PBEsol gives tetragonal Rb<sub>2</sub>ZnGeSe<sub>4</sub> [I-42m, no. 121] an elastic tensor component C<sub>13</sub> of 8.64 GPa, an elastic tensor component C<sub>33</sub> of 78.48 GPa, an elastic tensor component C<sub>44</sub> of 10.11 GPa, a ν<sub>VRH</sub> of 0.268, a v<sub>L</sub> (polycrystal) of 2.955 km s⁻¹ and an isotropic aggregate V<sub>S</sub> of 1.664 km s⁻¹.

r2SCAN gives wurtzite ZnTe (+0.75% biaxial strain in the (10-10) plane) a strain energy per atom of 0.956 meV atom⁻¹ and a half-trace of the in-plane stress tensor (compression negative) of 0.709 GPa.

When MoNi4 (I4/m) is measured, the volume is 11.66 Å³/atom (diffraction). TM gives MoNi4 [I4/m] an atomic volume of 11.3 Å³ per atom.

PBEsol+D3(BJ) predicts that orthorhombic BeCd<sub>3</sub>Te<sub>2</sub>Se<sub>2</sub> [Cmm2, no. 35] has a bulk modulus of 56 GPa.

HSE06 gives NaCu2PSe4 [I-42m] an atomic volume of 22.7 Å³ per atom.

HSE06 predicts that LaAuIn2Si [Imm2] has a calculated band gap of 0.00 eV.

r2SCAN predicts that OsP4 [C2221] has an atomic volume of 15.6 Å³ per atom.

r2SCAN predicts that rhombohedral Ga<sub>7</sub>P<sub>4</sub>As<sub>3</sub> [R3m, no. 160] has a heat of formation of -0.49 eV atom⁻¹.